DFT results

Compound  Space group  System  Functional  Remark  Result  observed
Ba$_2$Cu$_2$Cd$_2$O$_5$  C2/m, monoclinic  -  SevenNet-0 (machine-learned potential)  without LO-TO splitting  highest phonon wavenumber at q = 0 (without LO–TO splitting) 459 1/cm  -
Ag2FeCuAs2O8  P-4  -  PBEsol  -  heat of formation -0.8 eV atom⁻¹  -
BaLaNiPO$_6$  Cm, monoclinic  -  CHGNet 0.3.0 (machine-learned potential)  without LO-TO splitting  highest phonon wavenumber at q = 0 (without LO–TO splitting) 737 1/cm  -
AlB$_2$N$_2$Sb  P3m1, trigonal  using the AlB$_2$N$_2$As cell parameters  r2SCAN  -  average nearest-neighbor distance ⟨d$_{NN}$⟩ 1.746 Å; mean bond length between the Sb site and its 4 nearest neighbours 2.111 Å  -
CaCdCu$_4$O$_6$  P2$_1$/m, monoclinic  -  r2SCAN  -  volume 12 A^3/atom  -
Bi$_3$SbTe$_6$  R$\bar{3}$m, rhombohedral  ordered R$\bar{3}$m structure with 17% unlike-atom pairs  LDA  doubtful: it includes the strain energy of another functional's geometry  energy difference ΔE with respect to the R3m ordered configuration -0.075 meV/atom  -
NaCuSe  P63/mmc  -  r2SCANh  -  volume 20 A^3/atom  NaCuSe (P4/nmm): volume = 19.11 Å³/atom (diffraction)
SrEuPd$_2$As$_2$  Imm2, orthorhombic  -  PBEsol  -  volume 22 A^3/atom  -
LaZr2Ge  Cmcm  -  PBEsol  -  heat of formation -0.5 eV atom⁻¹  -
SrSe  Pm$\bar{3}$m, cubic  using the BaSe cell parameters  HSE06  -  calculated minimum direct band gap 2.230 eV; harmonic mean of the directional hole effective masses 0.408 m0  unstrained SrSe (Fm-3m): smallest direct gap = 4.47 eV (single crystal, optical spectra)
ZrCo$_2$Si$_2$  I4/mmm, tetragonal  -  MS0  -  density of states within about 0.4 eV of the Fermi energy 0.399 states/eV per atom  -
BaSnHf2O6  Fm-3m  -  MS1  -  effective mass of electrons 0.36 m0  -
PdCdCu3  C2/c  -  PBEsol  -  lowest zone-center optical phonon frequency (negative if imaginary) 41.57 1/cm  -
InAlS$_3$  Pm$\bar{3}$m, cubic  -  PBEsol  -  elastic tensor component C$_{11}$ 97.10 GPa; elastic tensor component C$_{12}$ 54.95 GPa; elastic tensor component C$_{44}$ -10.08 GPa  -
VSn$_2$PtS$_8$  P2/m, monoclinic  -3.6% strain applied along the [100] axis  r2SCAN+rVV10  -  volume 21 A^3/atom  -
CaMnZnF$_6$  P312, trigonal  -  MACE-MPA-0 (machine-learned potential)  -  volume 14 A^3/atom  -
Sc$_3$GeN$_2$  P6$_3$/mmc, hexagonal  pressure: 6 GPa  r2SCAN  -  calculated E$_g$ 0.0 eV  -
Mo$_3$Au  Pm$\bar{3}$n, cubic  -  vdW-DF2  -  volume 17 A^3/atom  -
RuCo$_3$  P4/mmm, tetragonal  using the MnCo$_3$ cell parameters  PBEsol  -  magnetization M 1.2 μB per atom  -
CrRuPd6  P4/mmm  -  r2SCAN  -  density of states within about 0.2 eV of the Fermi energy 1.082 states/eV per atom; spin polarization around the Fermi energy 26.41 %; maximum site-projected spin moment 3.494 μB  -
Bi$_4$Sn$_3$O$_{12}$  I4/mmm, tetragonal  using the Bi$_4$Ti$_3$O$_{12}$ cell parameters  r2SCAN+D3(BJ)  -  average nearest-neighbor distance ⟨d$_{NN}$⟩ 2.069 Å; mean distance between the Sn site and its first-shell neighbors 1.962 Å  -
NiAl$_3$  Pmmm, orthorhombic  -2.4% biaxial strain parallel to (010), zero out-of-plane strain  EAM (force field)  -  E$_{strained}$ − E$_{unstrained}$ 15.26 meV/atom; average in-plane stress (tensile positive) -8.022 GPa  -
HgZn$_3$STe$_3$  R3m, rhombohedral  -  HSE06  -  heat of formation -0.5 eV atom⁻¹  -
chalcopyrite ZnGeP$_2$  I$\bar{4}$2d, tetragonal  (110) plane strained biaxially by -0.5%  PET-OMat-S (machine-learned potential)  -  E$_{strained}$ − E$_{unstrained}$ 0.495 meV/atom; average in-plane stress (tensile positive) -0.821 GPa  -
MnRh$_2$In  P4/mmm, tetragonal  (001) plane strained biaxially by +1%  r2SCAN  -  density of states within about 0.2 eV of the Fermi energy 0.390 states/eV per atom; avg. Fermi velocity v$_F$ 4.581 10⁵ m/s; spin polarization around the Fermi energy 35.71 %; maximum site-projected spin moment 4.071 μB; E$_{strained}$ − E$_{unstrained}$ 2.220 meV/atom; average in-plane stress (tensile positive) 2.340 GPa  -
CuAgCdGeSe2Te2  P1  +2% uniaxial strain along [010]  SCAN+rVV10  -  calculated E$_g$ 0.0 eV  -
In5Ga2N7  R3m  -  MACE-MPA-0 (machine-learned potential)  -  lowest zone-center optical phonon frequency (negative if imaginary) 40.40 1/cm  -
Ir$_8$CuAg  P4/m, tetragonal  -  HSE06  -  calculated E$_g$ 0.0 eV  -
A15 Ti$_3$Sb  -  -2.4% biaxial strain parallel to (001), zero out-of-plane strain  PBEsol  doubtful: two programs disagree under PBEsol  E$_{strained}$ − E$_{unstrained}$ 23.59 meV/atom  -
VTaNbN$_3$  P3m1, trigonal  -  PET-OMat-S (machine-learned potential)  -  heat of formation -1.0 eV atom⁻¹  -
Cd6SSe2Te3  C2/m  -  r2SCAN  -  mean bond length between the Cd site and its 6 nearest neighbours 2.954 Å  -
W$_2$P$_3$  C2/m, monoclinic  using the W$_2$As$_3$ cell parameters  r2SCAN  -  density of states within about 0.2 eV of the Fermi energy 0.399 states/eV per atom  -